Simulation summary

[r2SCAN's gap plus its shift to 300 K, by r2SCAN's harmonic phonons, and in part a learned potential's expansion of a structure that it relaxed and DFT didn't] SrHfO3 (space group Pnma), on the r2SCAN structure: computed energy band gap = 4.02 eV; vs lab value: SrHfO3 (Pnma): band gap = 6.1 eV (film, spectroscopic ellipsometry)
[PBE] C40 TaSi2 (space group P6422): net magnetization = 0.00 μ_B/atom
[vdW-DF2] BiMn2O5 (space group Pbam, No. 55): computed energy band gap = 0.82 eV; vs lab value: band gap = 1.2 eV (approximate value)
[PET-OMat, harmonic, on a structure that the potential relaxed and DFT didn't] spinel zinc gallate (remark: without LO-TO splitting): highest optical phonon frequency at Γ = 660 cm⁻¹; vs lab value: highest zone-centre phonon = 706 cm⁻¹ (powder, Raman)
[vdW-DF2] Heusler Ni2MnIn: spin moment at the Ni site = 0.32 μB, spin moment at the Mn site = 3.59 μB; vs lab value: ordered moment = 0.2 μB (for Ni, 50 K, neutron powder diffraction), ordered moment = 3.7 μB (for Mn, 15 K, XMCD)
[HSE06, corrected for spin-orbit coupling] bismutocolumbite (bismuth niobate): computed minimum direct energy gap = 4.30 eV; vs lab value: BiNbO4 (P-1): optical gap = 3.36 eV (at an unstated temperature, by diffuse reflectance, on a polycrystal)
[optB86b-vdW] cyanospinel potassium tetracyanozincate: atomic volume = 22.1 A^3/atom; vs lab value: volume = 22.41 Å³/atom (diffraction)
[HSE06] molybdenum sesquisulfide (space group P21/m, No. 11): heat of formation = -0.77 eV/atom; vs lab value: formation enthalpy = -427 kJ/mol (298 K)
[PBE+D3] barium magnesium fluoride (space group Cmc21, No. 36): shear modulus (isotropic average) = 30.1 GPa, polycrystalline Young's modulus E = 77.2 GPa, isotropic Poisson's ratio = 0.281, C11 = 132 GPa, C12 = 35.0 GPa, C13 = 63.6 GPa; vs lab value: shear modulus = 33.18 GPa (orthorhombic, 293 K, Hill average of measured single-crystal constants, ultrasonic pulse), Poisson's ratio = 0.269 (orthorhombic, 293 K, Hill average of measured single-crystal constants, ultrasonic pulse)
[rVV10] YGa2 (space group P6/mmm, No. 191): a-axis length = 4.242 Å, unit-cell edge length c = 4.117 Å; vs lab value: a = 4.2, c = 4.1 Å
[r2SCAN+D3] iron pyrite (FeS2): computed energy band gap = 0.88 eV
[LC-ωPBE] pyrite-type RuS2 (space group Pa-3), on the r2SCAN structure: computed minimum direct energy gap = 6.83 eV; vs lab value: smallest direct gap = 1.85 eV
[MACE-MPA-0 (a learned potential that was trained on PBE), at its own relaxed structure and not DFT's] GdIn3 (space group Pm-3m, No. 221): atomic volume = 25.4 A^3/atom
[MS2] calcite-type zinc carbonate: computed minimum direct energy gap = 4.96 eV
[B3LYP] Pd2Al (space group Pnma, No. 62): a-axis length = 5.635 Å, unit-cell parameter b = 4.060 Å, unit-cell edge length c = 7.899 Å
[r2SCAN+D3] yttrium scandium aluminum garnet (space group Ia-3d, No. 230): atomic volume = 11.6 A^3/atom; vs lab value: volume = 11.55 Å³/atom (diffraction)